{"compound": "Co2ScZr", "space_group": "Fm-3m, No. 225", "method": "PBEsol", "calculated band gap [eV]": 0.00}
{"compound": "Nb4BSi", "space_group": "P4/mcc", "system": "(101) surface, 7.6 Å film", "method": "HSE06", "calculated band gap [eV]": 0.00}
{"compound": "AlNiYb", "space_group": "P-62m, No. 189", "system": "(10-10) surface, film thickness 17.1 Å", "method": "HSE06", "calculated band gap [eV]": 0.00}
{"compound": "Cd4Sn2Se3S5", "space_group": "Pm", "method": "HSE06", "calculated band gap [eV]": 2.41}
{"compound": "Mo2ReTe8V", "space_group": "Imm2, No. 44", "method": "LDA", "calculated band gap [eV]": 0.41}
{"compound": "GaAl2In2BP6", "space_group": "Cm", "method": "M05", "calculated band gap [eV]": 2.26}
{"compound": "Rb2MnI6", "space_group": "Fm-3m", "system": "(111) surface, 19.2 Å film", "method": "HSE06", "calculated band gap [eV]": 0.00}
{"compound": "CGaTi2", "space_group": "R-3m, No. 166", "system": "(11-20) surface, film thickness 7.6 Å", "method": "HSE06", "calculated band gap [eV]": 0.00}
{"compound": "AlZn2SbO6", "space_group": "R3", "method": "PBEsol", "calculated band gap [eV]": 2.03}
{"compound": "Br4CsCu2Li", "space_group": "I222, No. 23", "system": "(100) surface, film thickness 9.8 Å", "method": "MS0", "calculated band gap [eV]": 2.84}
{"compound": "GaAl4N2As3", "space_group": "R3m", "system": "(11-20) surface, 7.3 Å film", "method": "r²SCAN", "remark": "doubtful: the cells may differ in a second way, such as a distortion that only some of them made, so their differences needn't come from the stated change", "calculated band gap [eV]": 1.76}
{"compound": "Ag2CSc2", "system": "(11-20)-oriented slab, ~10 Å thick, indexed on the ordered crystal's axes", "method": "BEEF-vdW", "calculated band gap [eV]": 0.00}
{"compound": "Al6CoRh2Ru3", "space_group": "Immm, No. 71", "system": "(001) surface, film thickness 18.8 Å", "method": "r²SCAN", "calculated band gap [eV]": 0.00}
{"compound": "Ta5W", "space_group": "P4/mmm", "method": "HISS", "calculated band gap [eV]": 0.00}
{"compound": "AsNp4P3", "space_group": "Im-3m, No. 229", "method": "LDA (VWN)", "calculated band gap [eV]": 0.00}
{"compound": "GeIr3", "space_group": "I4/mcm, No. 140", "system": "(101) surface, film thickness 8.8 Å", "method": "PBEsol", "calculated band gap [eV]": 0.00}
{"compound": "CaAg2GaS4", "space_group": "I-42m", "system": "(100) surface, 6.8 Å film", "method": "r²SCAN", "calculated band gap [eV]": 0.00}
{"compound": "MgZrO3 (magnesium zirconium trioxide)", "space_group": "I4/mcm, No. 140", "method": "DD-RSH-CAM", "calculated band gap [eV]": 4.45}
{"compound": "Ir3Rh", "space_group": "Pm-3m, No. 221", "system": "(111) surface, film thickness 8.8 Å", "method": "HSE06", "calculated band gap [eV]": 0.00}
{"compound": "As2In3P", "space_group": "P-3m1, No. 164", "system": "(10-10) surface, film thickness 3.4 Å", "observed": "bulk As2In3P (alloy, F-43m): band gap 0.7 eV (0 K, transmission edge and photoluminescence)", "method": "HISS", "calculated band gap [eV]": 0.00}
{"compound": "Zr2PtGe2", "space_group": "P4/mbm", "system": "(100) surface, 13.1 Å film", "method": "PBEsol", "calculated band gap [eV]": 0.00}
{"compound": "Cd2O6WZn", "space_group": "P21/c, No. 14", "system": "(010) surface, film thickness 5.5 Å", "method": "HSE06", "calculated band gap [eV]": 3.70}
{"compound": "Co3Fe4", "system": "(001)-oriented slab, ~10 Å thick ({100} of the parent cubic lattice), outermost Fe replaced by Mn", "method": "HSE06", "calculated band gap [eV]": 0.00}
{"compound": "I5K2Mn", "space_group": "I4mm, No. 107", "system": "(100) surface, film thickness 8.3 Å", "method": "HISS", "calculated band gap [eV]": 0.98}